At the DFT-PBEsol level, Ru3Rh2Co2 (R-3m) shows a lattice constant a of 2.633 Å, a lattice constant c of 44.42 Å, a density of 11.71 g/cm³ and a mean distance to the nearest neighbour of 2.567 Å.

Measurements on unstrained Sr2Ti2Sb2OF2 (I4/mmm) find a = 4.109 Å. According to DFT-r2SCAN, tetragonal Sr2Ti2Sb2OF2 (I4/mmm) (+0.75% (001) biaxial strain) has a lattice constant a of 4.129 Å, a lattice constant c of 20.89 Å, a density of 5.299 g/cm³, a mean distance to the nearest neighbour of 2.432 Å, a shortest distance from Sr to its first shell of neighbours of 2.485 Å and a longest distance from Sr to its first shell of neighbours of 2.485 Å.